[HSE06] RbCaF3 (space group I4/mcm): theoretical Eg^dir = 8.90 eV [observed: RbCaF3 (Pm-3m): band gap 10.9 eV]
[r²SCAN] Zn3(SO4)2(TeO3) (space group P1): theoretical Eg = 4.0 eV
[PBE] MgRh₆P₄ (space group #187): volume = 14 Å³/atom [observed: volume 13.69 Å³/atom (diffraction)]
[PBE] KCu₂VS₄ (space group #40): magnetic moment = 0.0 μB/atom
[r²SCAN] MgAl6P6Te (space group Cmc21): E_form = -0.7 eV atom⁻¹
[r²SCAN] Mg₂Ru₅Sn₃ (space group #123) (remark: the magnetic order is undecided): magnetic moment = 0.1 μB/atom
[r²SCAN] ScGa (space group #63): ρ_calc = 4.78 g/cm³, energy relative to competing phases = -35 meV per atom, E_coh = 4.12 eV atom⁻¹, D(EF) = 0.65 per eV per atom
[PBE] Rb₄PbO₄ (space group #114): E_form = -1.2 eV atom⁻¹
[r²SCAN] CsNiI₃ (space group #194): ρ_calc = 4.91 g/cm³, energy relative to competing phases = -1 meV per atom, E_coh = 2.74 eV atom⁻¹
[HSE06] Ac2TiSeS4 (space group P21): theoretical Eg^dir = 0.88 eV
[r²SCAN] MgNi₂(BO₃)₂ (space group #58), bands: r2scan: frontier d-electron bandwidth W = 1.13 eV, t_max (frontier d bands) = 0.176 eV, on-site energy spread within the frontier d manifold = 0.11 eV
[r²SCAN] Zr₂Ti₂As₃ (space group #199): E_form = -1.0 eV atom⁻¹
[r²SCAN] BeCO₃ (space group #136): ρ_calc = 1.93 g/cm³, energy relative to competing phases = 48 meV per atom, E_coh = 6.00 eV atom⁻¹
[r²SCAN] Ti₃Ru₂Os₃Be₂ (space group #166): ρ_calc = 11.72 g/cm³, E_coh = 6.30 eV atom⁻¹, D(EF) = 0.65 per eV per atom
[r2SCAN+U] CsTlMnO3 (space group P21/m): magnetic moment = 0.0 μB/atom
[r²SCAN] CaMg4O5 (space group C2/m): magnetic moment = 0.0 μB/atom
[r²SCAN] ZrCuSiAs-type LaZnAsO (space group #129): magnetic moment = 0.0 μB/atom
[r²SCAN] Lu₄O₅S (space group #11): theoretical Eg^dir = 3.98 eV
[r²SCAN] CsNa₂ (space group #141): magnetic moment = 0.0 μB/atom
[r²SCAN] LiSrIrIn4 (space group P4/mmm): ρ_calc = 7.27 g/cm³, energy relative to competing phases = 155 meV per atom, E_coh = 3.21 eV atom⁻¹, D(EF) = 0.60 per eV per atom
[r2SCAN+U] LiMnCrF₆ (space group #102): E_form = -3.1 eV atom⁻¹
[r²SCAN] NaEuYF₆ (space group #143): volume = 13 Å³/atom
[r²SCAN] La₂PtSi₂ (space group #63): E_form = -1.0 eV atom⁻¹
[r2SCAN+rVV10] Rb3Mg2PbBi3 (space group Pmmn): G = 9 GPa, modulus of elasticity in tension = 23 GPa